Computed values

InGaPSb (space group P3m1), -1.2% biaxial strain in the (0001) plane by MACE-MPA-0+D3(BJ) (machine-learned potential) → strain-induced change in total energy 3.001 meV/atom, avg. in-plane stress (+ = tension) -1.502 GPa
SbTaS2Se2 (space group P-6m2, #187), +0.5% uniaxial deformation along [11-20] by PBE+D3(BJ) → mean density of states in a window of roughly ±0.2 eV centred on E_F 0.604 states/eV per atom, strain-induced change in total energy 0.195 meV/atom, uniaxial tensile stress (negative in compression) 0.568 GPa
Cu2NI (space group I-4m2, #119), at 8 GPa by PBE → mean density of states in a window of roughly ±0.2 eV centred on E_F 0.624 states/eV per atom, mean Fermi velocity ⟨v_F⟩ 3.609 10⁵ m/s
NaCl-type LiI by PBE (remark: without LO-TO splitting) → top zone-centre optical mode 122 cm-1; vs experiment: LiI (Fm-3m): highest zone-centre phonon = 144 cm⁻¹ (film, far-infrared transmission)
RePdS2Se2 (space group P3m1, #156) by RPBE → net magnetization 0.15 μB/atom
RuVO4 (space group Cmmm, #65) by PBEsol → average volume per atom 9.9 Å³/atom
ScB4Al3N8 (space group Pm, #6) by r²SCAN (remark: doubtful) → CBM effective mass 1.20 mₑ
Sn2PbBaO6 (space group P4/mmm, #123) by MACE-MPA-0 (machine-learned potential) → elastic stiffness constant C44 77.47 GPa
hcp Ni (space group P63/mmc) by PBE (remark: doubtful) → net magnetization 0.61 μB/atom; vs experiment: Ni (Fm-3m): saturation moment per atom = 0.6 μB (bulk value)
WMo2TaTe8 (space group Pm) by PBE+D3(BJ) → Ta-site bond length averaged over the 8 nearest neighbours 2.821 Å
TaZrYLu (space group Pmm2, #25) by PBE → mean density of states in a window of roughly ±0.2 eV centred on E_F 1.062 states/eV per atom, mean Fermi velocity ⟨v_F⟩ 2.411 10⁵ m/s
PbSbS2Br (space group C2/m, #12) by PBEsol → lowest zone-center optical phonon frequency (negative if imaginary) 19.31 cm-1
CsKMnF5 (space group C2/m) by PBE+U → ΔH_f -2.96 eV per atom
Ti2RbPCl6 (space group P4/mmm, #123) by PET-OMat-S (machine-learned potential) → elastic stiffness constant C44 15.34 GPa
HfSi2O6 (space group C222, #21), at 8 GPa by PBE → maximum distance from Si to its first-shell neighbors 1.610 Å, relative change in volume ΔV/V_0 -7.488 %
AlGa2SbAs2 (space group Imm2, #44) by MACE-MPA-0 (machine-learned potential) → incompressibility 57 GPa
HfSeTe (space group P2/m, #10) by vdW-DF-cx → calculated VBM–CBM gap 0.00 eV
alpha-quartz SiO2, (0001) plane strained biaxially by -0.8% by PBE → strain-induced change in total energy 0.687 meV/atom, avg. in-plane stress (+ = tension) -0.657 GPa
BiNbLi2O6 (space group R3, #146) by HSE06@PBE → calculated lowest direct bandgap 2.983 eV
Ga8P3NAs4 (space group R3m, #160), (0001) plane strained biaxially by +1.5% by r2SCAN+D4 → average volume per atom 20.4 Å³/atom
Sc4Y3N7 (space group R-3m, #166), R-3m ordered phase, 14% dissimilar pairs by PET-MAD-S 1.6 (machine-learned potential) → average volume per atom 12.7 Å³/atom
HfGeSi4N8 (space group I-4, #82), (001) plane strained biaxially by -3% by PBE → out-of-plane strain normal to (001) 4.460 %
NaLuS2 (space group R-3m) by PBE → calculated lowest direct bandgap 3.121 eV
Ru2BiKO6 (space group Imm2, #44), -3% uniaxial deformation along [001] by SevenNet-l3i5 (machine-learned potential) → strain-induced change in total energy 3.535 meV/atom, uniaxial tensile stress (negative in compression) -3.178 GPa
ScSbSe2Te (space group R3m, #160), +2.25% axial strain along [1-100] at fixed cross-section by PBE+D3(BJ) → mean NN distance 2.795 Å, d_min(Te–first shell) 2.843 Å, maximum distance from Te to its first-shell neighbors 2.855 Å
Ge2ZrHfO6 (space group P4/mmm, #123) by mBJ (remark: doubtful) → CBM effective mass 0.36 mₑ
AlB2-type TaB2 (space group P6/mmm), +3.38% shear strain between [11-20] and [1-100] by PBE → lowest zone-center optical phonon frequency (negative if imaginary) 371.8 cm-1
SnSrO3 (space group P4/mbm, #127), ε_biax = +1.6% in the (001) plane, all other strains zero by MACE-MPA-0 (machine-learned potential) → strain-induced change in total energy 6.503 meV/atom, avg. in-plane stress (+ = tension) 4.562 GPa
4H-Ag (space group P63/mmc) by PW91 → mean density of states in a window of roughly ±0.2 eV centred on E_F 0.278 states/eV per atom, mean Fermi velocity ⟨v_F⟩ 13.65 10⁵ m/s
Al5Cu3Co2 (space group P4/mmm, #123), constrained to the Pt2Cu3Al5 lattice by r²SCAN → maximum spin magnetic moment on a single atom 0.941 μ_B
Ni2CdO4 (space group Fd-3m, #227) by PBEsol → net magnetization 0.28 μB/atom
NaYGe2O6 (space group P4/mmm), at 4 GPa by HSE06@PBE → calculated lowest direct bandgap 3.885 eV